Computed values

## hexagonal ReB2 in P63/mmc
rev-vdW-DF2 results
E_form: -0.4 eV/atom

## C15 NdPt2
HSEsol results
E_form: -1.2 eV/atom
lab value: formation enthalpy = -293.8 kJ/mol (powder, direct synthesis calorimetry)

## B2 CuZn
PBE0 results
E_form: -0.1 eV/atom
lab value: formation enthalpy = -24.1 kJ/mol (ordered)

## KInS2 in C2/c
HSE06 results
E_form: -1.1 eV/atom

## L21 Cu2NiSn
r2SCANh results
E_form: 0.1 eV/atom
lab value: Cu2NiSn (alloy, Fm-3m): formation enthalpy = -56.39 kJ/mol, or -0.1461 eV/atom (298 K, tin solution drop calorimetry)

## MoPt2-type VPt2
BEEF-vdW results
E_form: -0.5 eV/atom
lab value: formation enthalpy = -111.6 kJ/mol (direct synthesis calorimetry at 1473 K)

## rock-salt ScN in Fm-3m
PBE0 results
E_form: -2.1 eV/atom
lab value: formation enthalpy = -284.5 kJ/mol (single crystal, 298 K)

## C15 PrPt2
r2SCAN+D4 results
E_form: -1.1 eV/atom

## rock-salt EuSe in Fm-3m
AM05 results
E_form: -2.0 eV/atom
lab value: formation enthalpy = -392.4 kJ/mol (rock-salt, 298 K)

## hexagonal Laves phase CaMg2
r2SCANh results
E_form: -0.1 eV/atom
lab value: formation enthalpy = -40.18 kJ/mol (calorimetry)

## cubic PbF2
r2SCAN+D4 results
E_form: -2.6 eV/atom
lab value: formation enthalpy = -676.13 kJ/mol (beta)

## Cs2AgBiBr6 in Fm-3m
MS2 results
E_form: -1.2 eV/atom

## PrAs in Fm-3m
B3LYP results
E_form: -1.7 eV/atom
lab value: formation enthalpy = -73.4 kcal/mol (NaCl structure)

## IrGe in Pnma
r2SCAN0 results
E_form: -0.5 eV/atom
lab value: formation enthalpy = -66.21 kJ/mol (direct synthesis calorimetry)

## Ti2Ga in P63/mmc
r2SCAN results
E_form: -0.5 eV/atom
lab value: formation enthalpy = -117 kJ/mol (powder, 298 K, direct synthesis calorimetry)

## rutile TiO2 in P42/mnm, on the r2SCAN structure
RPA results
remark: from hcp Ti
E_form: -3.2 eV/atom
lab value: formation enthalpy = -943.9 kJ/mol (298 K, CODATA review of thermochemical data)